1. monoclinic Sn3GeSi2N8 (Pm, No. 6): PET-MAD-S 1.6 (machine-learned potential) volume 13.5 Å³ per atom
2. body-centered cubic Ni: PBEsol volume 10.4 Å³ per atom [experiment: Ni (Fm-3m): volume = 10.94 Å³/atom (diffraction)]
3. trigonal Bi3InGa2N6 (P3m1, No. 156): PET-OMAD-S (machine-learned potential) volume 16.1 Å³ per atom
4. Pt3Cd4 (C2/m): PBE volume 21.1 Å³ per atom
5. orthorhombic ordered Al0.5Ga0.5As (Pmc21, No. 26): PBEsol+D3 volume 22.8 Å³ per atom
6. delta-WN (P-6m2, No. 187): PBEsol volume 10.1 Å³ per atom [experiment: volume = 10.23 Å³/atom (diffraction)]
7. tetragonal LiCuF2 (P4/mmm, No. 123): optB88-vdW (remark: doubtful: it relaxed to a cell whose proportions differ from the given one's by over 8%) volume 10.8 Å³ per atom
8. alpha-quartz SiO2 (P3221): MACE-MPA-0 (machine-learned potential) volume 13.4 Å³ per atom [experiment: volume = 12.56 Å³/atom (diffraction)]
9. cubic CdSe (F-43m, No. 216): PBEsol volume 28.1 Å³ per atom [experiment: CdSe (P63mc): volume = 28.05 Å³/atom (diffraction)]
10. cubic NaTaO3: vdW-DF-C09 volume 12.3 Å³ per atom [experiment: volume = 12.15 Å³/atom (diffraction)]
11. rhombohedral CuCl2 (R-3m, No. 166): PBE+D3(BJ) volume 19.5 Å³ per atom [experiment: CuCl2 (C2/m): volume = 21.92 Å³/atom (diffraction)]
12. Pt2Si3 (P63/mmc): PET-OMat-S (machine-learned potential) volume 16.3 Å³ per atom